Simulation summary

Compound  Space group  observed  Method  Result
H5NF2  #44  H5NF2 (Pmna): volume 7.87 Å³/atom (diffraction)  rVV10  mean atomic volume 8.6 Å^3/atom
InSbSSe2  #156  -  PET-OMAD-S+D3(BJ) (machine-learned potential)  lowest zone-center optical phonon frequency (negative if imaginary) 47.95 1/cm